First-principles data

HgRaO2 (R-3m, rhombohedral)
functional: r2SCAN+rVV10
cell volume per atom: 25.2 A^3/atom

aluminium orthophosphate (AlPO4) (C2221, orthorhombic)
functional: r2SCAN+rVV10
cell volume per atom: 13.7 A^3/atom
lab value: AlPO4 (P3121): volume 12.86 Å³/atom (diffraction)

BiBaI (P4/nmm, tetragonal)
functional: r²SCAN
cell volume per atom: 39.6 A^3/atom

AlSeBr (Pmn21, orthorhombic)
functional: r2SCAN+D4
cell volume per atom: 28.0 A^3/atom

SnPbSeS (P4mm, tetragonal)
functional: rev-vdW-DF2
cell volume per atom: 27.4 A^3/atom

plumbous iodide (PbI2) (C2/m, monoclinic)
functional: r2SCAN+rVV10
cell volume per atom: 39.6 A^3/atom
lab value: PbI2 (R-3m): volume 41.84 Å³/atom (diffraction)

AcLa3Sb2 (P-4m2, tetragonal)
functional: PBEsol
cell volume per atom: 32.9 A^3/atom

BiTlF6 (R-3, rhombohedral)
functional: r2SCAN+rVV10
cell volume per atom: 15.7 A^3/atom

PaNdO4 (P4/mmm, tetragonal)
functional: r²SCAN
cell volume per atom: 13.6 A^3/atom

2H-tungsten sulfide selenide
functional: r2SCAN+D4
cell volume per atom: 19.4 A^3/atom

Sn3Ba (P63/mmc, hexagonal)
functional: PBE
cell volume per atom: 32.4 A^3/atom
lab value: volume 30.93 Å³/atom (120 K, diffraction)

CdNa4As2 (R-3m, rhombohedral)
functional: HSE06
cell volume per atom: 28.7 A^3/atom

AlLiSi3O8 (C2, monoclinic)
functional: r²SCAN
cell volume per atom: 13.4 A^3/atom

Ga2IrRh (Fm-3m, cubic)
functional: PBEsol
cell volume per atom: 13.6 A^3/atom

Ti2Bi2PoS4 (P-6m2, hexagonal)
functional: r2SCAN+D4
cell volume per atom: 24.4 A^3/atom

Ta4ScC3 (R-3m, rhombohedral)
functional: PBEsol
cell volume per atom: 13.3 A^3/atom

Hg2SrBa2 (I4/mmm, tetragonal)
functional: r2SCAN+rVV10
cell volume per atom: 38.5 A^3/atom

hafnium(IV) sulfide (HfS2) (P-3m1, trigonal)
functional: r²SCAN
cell volume per atom: 23.6 A^3/atom

NbRhO4 (Cmm2, orthorhombic)
functional: vdW-DF-cx
cell volume per atom: 11.1 A^3/atom

Sr3As12P2 (P21/c, monoclinic)
functional: r2SCAN+rVV10
cell volume per atom: 25.6 A^3/atom

KSnAsTe (Pca21)
functional: r²SCAN
cell volume per atom: 36.6 A^3/atom

BaHgS2 (Pmc21)
functional: r2SCAN+rVV10
cell volume per atom: 28.2 A^3/atom
lab value: volume 27.86 Å³/atom (296 K, diffraction)

Cd2CaAs2 (P-3m1, trigonal)
functional: r²SCAN
cell volume per atom: 24.2 A^3/atom
lab value: volume 23.99 Å³/atom (diffraction)

CrSBr (P42/mmc)
functional: r2SCAN+rVV10
cell volume per atom: 21.2 A^3/atom